DFT results

Formula & Symmetry & System & Functional & Remark & Result & expt. \\
\hline
Y4Sn3Si5 & C2 & - & HSE06 & - & theoretical band gap 0.00 eV & - \\
Sc$_{2}$Zr$_{3}$Zn$_{2}$(11-20) surface & R3m, rhombohedral & film 9.5 angstroms in thickness & PBEsol & doubtful: the average over energy may be far from the value at the Fermi level itself, and can even change the other way & density of states within about 0.2 eV of the Fermi level 1.130 states/eV per atom & - \\
Sr$_{2}$Zn$_{3}$(110) surface & Cmce, orthorhombic & film 7.4 angstroms in thickness & r2SCAN & - & theoretical band gap 0.00 eV & - \\
Li2TeF6 & P-31m & - & r2SCAN & - & bulk modulus 62 GPa & - \\
Mn$_{2}$CoAl & P4mm, tetragonal & Rh at the Co position, 1/8 substitution & r2SCAN & - & substitution energy -0.93 eV & - \\
MgGeN$_{2}$ & I-42d, tetragonal & - & LDA & - & energy of formation -0.88 eV per atom & - \\
LaNiSb$_{2}$ & P4/nmm, tetragonal & Al at the Ni position, 12.5% Al-doped & TM & - & density of states within about 0.4 eV of the Fermi level 0.559 states/eV per atom & - \\
Ba$_{2}$In$_{2}$O$_{5}$ & C2/m, monoclinic & Ga at the In position, 1/8 substitution & GW (G0W0 from PBEsol) & - & theoretical widest gap near the Fermi level 3.054 eV; theoretical gap between filled and empty levels 3.054 eV & Ba2In2O5 (Ima2): optical gap 2.94 eV (at an unstated temperature, by diffuse reflectance spectroscopy, on a polycrystal) \\
Mg$_{3}$Ga & - & (111) film, approximately 12 Å thick & LDA & - & work function 3.94 eV & - \\
MgCdZnSe$_{3}$(10-10) surface & P6$_{3}$mc, hexagonal & film 7.2 angstroms in thickness & PBEsol & - & electron affinity 4.03 eV & - \\
InB$_{4}$P$_{3}$Sb$_{2}$ & Cm, monoclinic & - & r2SCAN+rVV10 & - & reflectance at 589 nm 32.84 %; refractive index at 589 nm 3.677; extinction coefficient at 589 nm 0.155; refractive index at 193 nm 1.783; extinction coefficient at 193 nm 2.898 & - \\
Ca$_{3}$Ag$_{3}$As$_{2}$Sb(10-10) surface & P-62m, hexagonal & film 6.2 angstroms in thickness & r2SCAN+rVV10 & - & surface energy 1.16 J/m² & - \\
IrPd$_{2}$Te$_{6}$ & P-31m, trigonal & - & MACE-MPA-0 (machine-learned potential) & - & lowest optical phonon at the zone centre (negative if imaginary) 64.34 cm⁻¹ & - \\
ZrTa$_{2}$SiC$_{4}$ & P3m1, trigonal & - & SCAN+rVV10 & - & density of states within about 0.4 eV of the Fermi level 0.430 states/eV per atom & - \\
Ca$_{3}$Pd$_{4}$Bi$_{2}$ & C2/m, monoclinic & - & PBEsol & - & volume 23.0 Å³ per atom & - \\
V$_{2}$Fe$_{3}$Al & P4/mmm, tetragonal & - & r2SCAN & - & density of states within about 0.2 eV of the Fermi level 0.584 states/eV per atom; spin polarisation near the Fermi level 66.27 %; shear modulus (Hill average) 121.2 GPa; Young's modulus (Hill average) 301.8 GPa; elastic constant C11 383.5 GPa; elastic constant C12 106.4 GPa & - \\